First-principles data

r2SCAN predicts that PaNiAs (protactinium nickel arsenide) (P-6m2) has an energy of formation of -0.9 eV per atom.

r2SCAN gives BiNb9O25 (bismuth niobium oxide) (I-4) a density of 4.96 g/cm³, an energy above competing phases of 52 meV/atom and a cohesive energy of 6.40 eV/atom.

HSE06 gives CdCl2O8 (Pa-3) a volume of 14 Å³ per atom.

r2SCAN+rVV10 predicts that Mg2SnI6 (magnesium tin iodide) (R3m) has an energy of formation of -1.0 eV per atom.

r2SCAN+rVV10 gives Al3As4K6Li3Sb2 (C222) a volume of 25 Å³ per atom.

r2SCAN predicts that Ca5V3O13 (calcium vanadium oxide) (P-6) has a theoretical band gap of 2.7 eV.

r2SCAN gives La2Ni3CuSb4 (lanthanum nickel copper antimonide) (P-4m2) a density of 8.12 g/cm³, an energy above competing phases of 8 meV/atom, a cohesive energy of 4.31 eV/atom and a states at Fermi level of 0.31 per eV per atom.

r2SCAN predicts that GaN4PZn2 (I-4) has a shear modulus of 110 GPa and a Young's modulus of 279 GPa.

LDA predicts that the (011) surface of Ni3Ru2Al6 (Immm) (no spin) has a work function of 4.2 eV.

HSE06 gives Ba3O6Te (P-1) a theoretical band gap of 5.2 eV.

r2SCAN+D4 predicts that Bi3S6Sb (P21/m) has a volume of 26 Å³ per atom.

r2SCAN predicts that an isolated P solute atom in KSn2Ge3 (potassium tin germanide) (Cmcm) has a heat of solution of P of 0.08 eV, a heat of solution of P at saturation of 0.71 eV, a change of volume by one atom of P of -1.1 Å³ and an excess of the heat at saturation over that from the element of 0.62 eV.

r2SCAN+rVV10 predicts that Hg2K2Na2S2Se6TlV (P2) has a density of 4.98 g/cm³, an energy above competing phases of 58 meV/atom and a cohesive energy of 3.02 eV/atom.

r2SCAN gives Au2Ba6HfO10Sc2 (I4/mmm) an energy of formation of -2.9 eV per atom.

r2SCAN gives B2O4Zn (I-4) a hole self-trapping energy of 0.75 eV and a depth of the self-trapped hole's level of 2.28 eV.

r2SCAN predicts that Sc2Zr2Tl4C3 (P-3m1) has a density of 8.86 g/cm³, an energy above competing phases of 9 meV/atom, a cohesive energy of 5.19 eV/atom and a states at Fermi level of 0.20 per eV per atom.

r2SCAN predicts that the (0001) facet of intermetallic CoRh3 (P63/mmc) has a surface energy of 2.1 J/m².

r2SCAN predicts that the (0001) facet of YCo4B (yttrium cobalt boride) (P6/mmm) has a surface energy of 2.2 J/m².

r2SCAN gives LiNb12C9O6 (C2/m) a volume of 12 Å³ per atom.

r2SCAN gives TiTa5C2N (Cm) a shear modulus of 143 GPa and a Young's modulus of 364 GPa.

HSE06, as a correction to r2SCAN predicts that the (001) surface of Lu2AgO3(OH) (P21/m) (against: InP) has an ionisation energy by HSE06 of 5.80 eV and an electron affinity by HSE06 of 1.70 eV.

r2SCAN gives KMg4P3 (potassium magnesium phosphide) (P4/mmm) a density of 2.00 g/cm³, an energy above competing phases of 40 meV/atom and a cohesive energy of 3.01 eV/atom.

a hybrid's calculation of manganese's light (HSE06 ΔSCF on r2SCAN+U's structure, scaled to measurement) gives ordered Mg0.8Zn0.2O (C2/m) an energy of Mn²⁺'s emission of 1.66 eV.

r2SCAN+rVV10 predicts that YAg5Te4 (yttrium silver telluride) (P-1) has a theoretical band gap of 0.7 eV.

HSE06 predicts that FGaNaO4P (C2/c) has a theoretical least direct gap of 6.33 eV.

HSE06, as a correction to r2SCAN+rVV10 predicts that the (01-12) facet of LuCuO2 (lutetium copper oxide) (R-3m) (against: GaAs) has an ionisation energy by HSE06 of 5.49 eV and an electron affinity by HSE06 of 1.64 eV.

r2SCAN predicts that La15Pt44B16 (lanthanum platinum boride) (I4/mmm) has a density of 14.34 g/cm³, an energy above competing phases of 24 meV/atom, a cohesive energy of 6.39 eV/atom and a states at Fermi level of 0.21 per eV per atom.

PBEsol predicts that Ca2O5SiSr (I4/mcm) has a theoretical least direct gap of 4.12 eV.

r2SCAN gives O7P2Th (P-1) an electron self-trapping energy of 1.32 eV, a depth of the self-trapped electron's level of 2.66 eV and a depth of the level of an electron self-trapped on Th of 2.66 eV.

r2SCAN+rVV10 gives Gd3NTe3 (P21/c) a volume of 29 Å³ per atom.

r2SCAN predicts that Sr9Mg4Sb9 (strontium magnesium antimonide) (Pbam) has a density of 4.44 g/cm³, an energy above competing phases of 24 meV/atom, a cohesive energy of 3.20 eV/atom and a states at Fermi level of 0.30 per eV per atom.

r2SCAN gives the (010) facet of Mg2ZnTe3 (magnesium zinc telluride) (Cmc21) a surface energy of 0.3 J/m².